{"formula": "FeSi-type CoSi", "case": "with the lattice vectors of CoGe", "xc": "PBE", "average nearest-neighbor distance [Å]": 2.346, "average of the 13 shortest interatomic distances from the Si site [Å]": 2.669}
{"formula": "Al2GaPAs2", "sg": "P3m1, #156", "case": "-0.5% uniaxial deformation along [0001]", "xc": "HSE06@PBE", "calculated bandgap energy [eV]": 1.94}
{"formula": "NbTa2N3", "sg": "P-6, #174", "xc": "PET-OMat-S (machine-learned potential)", "Voigt–Reuss–Hill shear modulus [GPa]": 173.8, "Young's modulus E in the Hill approximation [GPa]": 436.8, "C11 [GPa]": 500.8, "C12 [GPa]": 214.7, "C13 [GPa]": 159.9, "C33 [GPa]": 622.7}
{"formula": "Co", "sg": "Fm-3m", "experiment": "bulk modulus 182 GPa (300 K)", "xc": "PBE", "K0 [GPa]": 215}
{"formula": "NbSSe", "case": "sheet", "xc": "LDA", "remark": "doubtful", "vacuum work function [eV]": 6.03}
{"formula": "NbAlSr2O6", "sg": "P4/mmm, #123", "case": "with the lattice vectors of Sr2ScNbO6", "xc": "PBEsol", "average nearest-neighbor distance [Å]": 2.139, "average of the 6 shortest interatomic distances from the Al site [Å]": 2.030}
{"formula": "Zn4Te3S", "sg": "Cm, #8", "xc": "Stillinger-Weber (force field)", "remark": "without LO-TO splitting", "highest Γ-point phonon frequency [cm-1]": 406}
{"formula": "3R-MoTe2", "sg": "R3m, #160", "xc": "GLLB-SC", "electron effective mass [m0]": 0.55}
{"formula": "MnBaSb2", "sg": "I4/mmm, #139", "case": "external pressure of 4 GPa", "xc": "PBEsol", "calculated bandgap energy [eV]": 0.00}
{"formula": "W4SSe7", "sg": "Pm", "case": "+2.4% shear strain between [010] and [001]", "xc": "GFN1-xTB (tight binding)", "directional harmonic mean hole mass ⟨1/mh*⟩⁻¹ [m0]": 0.795, "E_strained − E_unstrained [meV per atom]": 0.549, "shear stress σs [GPa]": 0.390}
{"formula": "GeSnSSe", "sg": "Pmm2, #25", "xc": "PET-OMAD-S (machine-learned potential)", "formation energy from the elements [eV atom⁻¹]": -0.33}
{"formula": "Co5NaO3F5", "sg": "Cm, #8", "case": "+1.5% uniaxial deformation along [010]", "xc": "PBE", "remark": "not the ground state", "mean atomic volume [Å3/atom]": 11.8}
{"formula": "TaHfVC3", "sg": "P-3m1, #164", "xc": "rVV10", "electronic DOS in a window of about ±0.4 eV centered on the Fermi energy [states/eV per atom]": 0.346}
{"formula": "AuSbPCl", "sg": "P3m1", "xc": "PBEsol+D3(BJ)", "electronic DOS in a window of about ±0.2 eV centered on the Fermi energy [states/eV per atom]": 0.365}
{"formula": "PdLi2Br4", "sg": "P4/mmm, #123", "xc": "PET-OMAD-S (machine-learned potential)", "remark": "without LO-TO splitting", "highest Γ-point phonon frequency [cm-1]": 278}
{"formula": "LiAgSbNbO6", "sg": "R3", "xc": "SevenNet-l3i5+D3(BJ) (machine-learned potential)", "K0 [GPa]": 152}